First-principles data

Formula  Space group  Case  Functional  Remark  ω$_{max}$(Γ) [1/cm]  lab value
Pb$_3$SnS$_4$  P4/mmm, no. 123  -  hybrid DFT (HSE06)  without LO-TO splitting  227  -
PtCu$_3$  Pm-3m, no. 221  under biaxial strain of -1.2% in the (001) plane  MEAM (force field)  without LO-TO splitting  207  -
L12 TiIr$_3$  -  (001)-plane biaxial strain: +2%, cell clamped out of plane  DFT (LDA)  without LO-TO splitting  196  -
LaFBr2  P63/mmc  -1.5% uniaxial strain along [11-20]  r2SCAN+D3(BJ)  without LO-TO splitting  322  -
wurtzite InN  P6$_3$mc, no. 186  uniaxial [11-20] strain of -2.4%  DFT-PBEsol  without LO-TO splitting  569  InN (F-43m): highest zone-centre phonon = 457 cm⁻¹ (film, Raman scattering)
Mg$_2$CdZnSe$_4$  Amm2, no. 38  -  r2SCAN+D4  without LO-TO splitting  307  -
MgLi$_2$SiSe$_4$  Pmn2$_1$, no. 31  -  PET-MAD-S 1.6 (machine-learned potential)  without LO-TO splitting  438  -
ordered SrS$_{0.8}$Se$_{0.2}$  C2/m, no. 12  -  DFT-PBEsol  without LO-TO splitting  237  -
Zn$_2$GaNO$_2$  Cmc2$_1$, no. 36  -  DFT-PBEsol  without LO-TO splitting  702  -
Ca3Pd2  Immm  -  hybrid DFT (HSE06)  without LO-TO splitting  206  -
LaLuZrGa$_2$  I-4m2, no. 119  8 GPa  DFT-PBEsol  without LO-TO splitting  258  -
CaO$_2$  Cmcm, no. 63  -  DFT (r2SCAN)  without LO-TO splitting  886  -